First-principles data

According to PET-OMAD-S (machine-learned potential), Ba4Mg2In2Si3Ge (Fmm2) has a cell volume per atom of 29.8 Å3/atom.
According to DFT-PBEsol, BaPbZr2O6 (Cm) has a cell volume per atom of 14.6 Å3/atom.
At the DFT-r2SCAN level, Y5Si3B (P63/mcm) shows a cell volume per atom of 22.5 Å3/atom.
At the DFT-PBE level, zinc metastannate (R3c) shows a cell volume per atom of 11.8 Å3/atom.
According to DFT-PBE, Al6PAs3Sb2 (P3m1) has a cell volume per atom of 25.2 Å3/atom.
According to DFT-PBE, V4FeSiC2 (I4/mcm) has a cell volume per atom of 10.6 Å3/atom.
At the DFT (LDA) level, 2H-gallium phosphide (+0.75% biaxial strain in the (0001) plane) shows a cell volume per atom of 20.3 Å3/atom. In the lab, unstrained GaP (F-43m) shows a volume of 20.24 Å³/atom (diffraction).
According to r2SCAN+rVV10, NbW3Se8 (P-6m2) (+1% biaxial strain in the (0001) plane) has a cell volume per atom of 21.4 Å3/atom.
At the MACE-MPA-0 (machine-learned potential) level, rutile GeO2 (P42/mnm) shows a cell volume per atom of 9.7 Å3/atom. As measured, it has a volume of 9.26 Å³/atom (diffraction).
According to rigid-ion Morse (force field), ilmenite-type zinc metasilicate (-1.5% uniaxial strain along [1-100]) has a cell volume per atom of 9.0 Å3/atom. Experimentally, unstrained ZnSiO3 (C2/c) has a volume of 11.05 Å³/atom (diffraction).
At the PET-OMAD-S (machine-learned potential) level, Y3Al2BN6 (P3m1) shows a cell volume per atom of 13.4 Å3/atom.
According to GFN1-xTB (tight binding), Si5Ge3 (P-43m) (at 0.5 GPa) has a cell volume per atom of 22.7 Å3/atom.
At the DFT-PBEsol level, NaLiFe2F6 (Amm2) (spins alternating (100) planes) shows a cell volume per atom of 10.6 Å3/atom.
According to SevenNet-l3i5 (machine-learned potential), Ca3Ga (Fm-3m) has a cell volume per atom of 30.0 Å3/atom.
According to DFT-PBEsol, Ag10Cu2Sn3Sb (Pm) (+1.6% uniaxial strain along [010]) has a cell volume per atom of 17.7 Å3/atom.
At the GFN1-xTB (tight binding) level, Si7Ge4Sn3 (Cm) shows a cell volume per atom of 24.5 Å3/atom.